Computed values

At the r2SCAN level, trigonal TaWS2Se2 in P3m1, No. 156 (external pressure of 2 GPa) shows a density of states N(E) averaged over approximately E_F ± 0.2 eV of 0.412 states/eV per atom. At the GFN1-xTB (tight binding) level, orthorhombic Mo3ReS8 (molybdenum rhenium sulfide) in Imm2, No. 44 (under biaxial strain of +2% in the (010) plane, other dimensions fixed) shows a density of states N(E) averaged over approximately E_F ± 0.4 eV of 0.241 states/eV per atom. According to LDA, cubic Sb2O3 has an atomic volume of 16 Å³ per atom. Experimentally, it has a volume of 17.10 Å³/atom (diffraction). At the PBEsol level, alpha-Zr (+1% (10-10) biaxial strain) shows an atomic volume of 23 Å³ per atom. Experimentally, unstrained Zr (P63/mmc) has a volume of 23.28 Å³/atom (diffraction). According to LAK, trigonal Si6GeC5 in P31m, No. 157 (under uniaxial strain of +3% in the [11-20] direction, other dimensions fixed) has a reciprocal of the direction-averaged inverse hole effective mass of 0.517 m_e. According to PBE, A15 Mo3Ga in Pm-3n (-1.5% uniaxial strain along [001]) has an atomic volume of 15 Å³ per atom. Experiment gives unstrained Mo3Ga (Pm-3n) a volume of 15.05 Å³/atom (2 K, diffraction). According to PBE, monoclinic ZrTiH4 (zirconium titanium hydride) in C2/m, No. 12 (-3% (001) biaxial strain) has a maximum first-shell bond length around zirconium of 2.124 Å and a strain component in the direction normal to (001) of 4.668 %. According to PBE0@PBE, CdGe2I6 in P-3m1 has a computed minimum direct band gap of 3.411 eV. According to PET-MAD-S 1.6+D3(BJ) (machine-learned potential), rhombohedral KLuS2 (potassium lutetium sulfide) in R-3m, No. 166 has an elastic tensor component C44 of 34.07 GPa. At the rev-vdW-DF2 level, LiBiNF in P3m1 shows a reciprocal of the direction-averaged inverse hole effective mass of 1.861 m_e. According to PBE, LaMnFeIr2As12 in P-1 has a computed electronic band gap of 0.4 eV. According to HSE06, rhombohedral La2NiZnO6 (lanthanum nickel zinc oxide) in R-3, No. 148 (under uniaxial strain of +1.5% in the [0001] direction) has a computed minimum direct band gap of 2.596 eV. At the LDA level, diamond-cubic Ge shows a Hill shear modulus of 55.04 GPa, a VRH-averaged elastic modulus E of 131.9 GPa, an elastic tensor component C11 of 127.6 GPa, an elastic tensor component C12 of 45.30 GPa and an elastic tensor component C44 of 66.87 GPa. As measured, it has a shear modulus of 54.5 GPa (isotropic aggregate from single-crystal elastic constants), a Young's modulus of 130 GPa, a C11 of 129.2 GPa (single crystal, 293 K, ultrasonic), a C12 of 48.3 GPa (single crystal, 298 K) and a C44 of 66.8 GPa (diamond cubic, single crystal, 298 K, n-type, 45 ohm cm). At the PBEsol level, Sr2ZrRuO6 in I4/m (-3% biaxial strain in the (001) plane) (remark: doubtful: the average over energy may be far from the value at the Fermi level itself, and can even change the other way) shows a density of states N(E) averaged over approximately E_F ± 0.2 eV of 0.274 states/eV per atom. According to r2SCAN, rhombohedral GaBN2 in R3m, No. 160 (external pressure of 10 GPa) has a computed electronic band gap of 3.3 eV. According to PET-OMAD-S (machine-learned potential), δ-WN (under biaxial strain of -2.25% in the (0001) plane, other dimensions fixed) (remark: without LO-TO splitting) has a maximum zone-center phonon frequency (no LO-TO splitting) of 513 cm-1. According to PBE+U, tetragonal Sr2VO3F in P4/nmm, No. 129 has a cell length a of 3.949 Å and a c of 13.16 Å. At the HSE06 level, orthorhombic HfTiO4 (hafnium titanium oxide) in Pmc21, No. 26 shows a computed minimum direct band gap of 4.635 eV. According to LDA, tetragonal Sn2SSe in P4/mmm, No. 123 has a formation energy from the elements of -0.5 eV/atom. At the SevenNet-0 (machine-learned potential) level, orthorhombic As3N5 in Imm2, No. 44 (-1.2% (100) biaxial strain) shows an E(ε) − E(0) of 1.450 meV atom⁻¹ and an average in-plane stress (σ_xx + σ_yy)/2 (tensile > 0) of -1.641 GPa. At the PET-MAD-S 1.6 (machine-learned potential) level, hexagonal SnGe (tin germanide) in P63/mmc, No. 194 shows an atomic volume of 25 Å³ per atom. At the PBE level, low cristobalite (SiO2) (external pressure of 6 GPa) (remark: without LO-TO splitting) shows a maximum zone-center phonon frequency (no LO-TO splitting) of 1094 cm-1. Experimentally, SiO2 (P41212) at ambient pressure has a highest zone-centre phonon of 1196 cm⁻¹ (powder, infrared spectroscopy). According to LDA, cubic CoSbS in P213, No. 198 (under uniaxial strain of -1% in the [001] direction) (remark: doubtful) has a reciprocal of the direction-averaged inverse hole effective mass of 0.542 m_e. At the PBE+D3(BJ) level, orthorhombic TaMo3S8 (tantalum molybdenum sulfide) in Imm2, No. 44 shows a formation energy from the elements of -1.0 eV/atom. According to MACE-MPA-0 (machine-learned potential), NaAg2 in Fd-3m (at 2.5 GPa) has an atomic volume of 21 Å³ per atom. Measurements on NaAg2 (Fd-3m) at ambient pressure find a volume of 20.72 Å³/atom (diffraction). According to PBEsol, Pb2PTaO6 in Amm2 has a conduction-band effective mass of 0.48 m_e. At the PBE+D3(BJ) level, tetragonal Mg2SSe in P-4m2, No. 115 (under uniaxial strain of -1.6% in the [001] direction) shows an E(ε) − E(0) of 0.459 meV atom⁻¹ and an axial stress under uniaxial loading (tensile positive) of -0.345 GPa. According to MACE-MPA-0 (machine-learned potential), trigonal TiSi2C3 in P3m1, No. 156 has an atomic volume of 11 Å³ per atom. According to PBE+D3(BJ), CuSe in P4/nmm has a formation energy from the elements of 0.0 eV/atom. In the lab, CuSe (α, P63/mmc) shows a formation enthalpy of -39.5 kJ/mol (298 K). According to PBE, Al2InN3 in Cmc21 (+3% biaxial strain in the (001) plane, other dimensions held) has a computed minimum direct band gap of 1.743 eV. According to PBE, monoclinic In3GaP4 (indium gallium phosphide) in Cm, No. 8 (+1% (100) biaxial strain) has a conduction-band effective mass of 0.05 m_e. According to PBEsol, rhombohedral Pb2HfZrO6 (lead hafnium zirconium oxide) in R3m, No. 160 (remark: without LO-TO splitting) has a maximum zone-center phonon frequency (no LO-TO splitting) of 805 cm-1.